Simulation summary

revPBE gives rutile osmium dioxide a magnetic moment of 0.00 μ_B/atom.

PBE+U gives V4O7 in P-1 a magnetic moment of 0.55 μ_B/atom.

B3LYP gives A-type cerium(III) oxide (remark: in its own antiferromagnetic order) a magnetic moment of 0.00 μ_B/atom.

Measurements on Sn2Fe3 (R-3m) find a net moment of 1.18 μB/atom (roughly, at 5 K). B3LYP gives kagome Sn<sub>2</sub>Fe<sub>3</sub> in R-3m a magnetic moment of 1.66 μ_B/atom.

DFT-PBEsol gives tetragonal potassium copper fluoride in I4/mcm (remark: in its own antiferromagnetic order) a magnetic moment of 0.00 μ_B/atom.

r2SCANh predicts that rock-salt cerium nitride has a magnetic moment of 0.48 μ_B/atom.

rev-vdW-DF2 gives V<sub>2</sub>CAs MAX phase a magnetic moment of 0.00 μ_B/atom.

DFT (LDA) gives Heusler AlHfNi<sub>2</sub> in Fm-3m a magnetic moment of 0.00 μ_B/atom.

RPBE gives BaTm2CuO5 in Pnma (remark: in its own antiferromagnetic order; 4f moments left out) a magnetic moment of 0.00 μ_B/atom.

rVV10 gives Cr<sub>5</sub>Ge<sub>3</sub> in I4/mcm (remark: in its own antiferromagnetic order) a magnetic moment of 0.00 μ_B/atom.

LAK gives CsCl-type RhHo (remark: 4f moments left out) a magnetic moment of 0.00 μ_B/atom.

DFT (r2SCAN) predicts that orthorhombic YFeO3 in Pnma (remark: in its own antiferromagnetic order) has a magnetic moment of 0.00 μ_B/atom.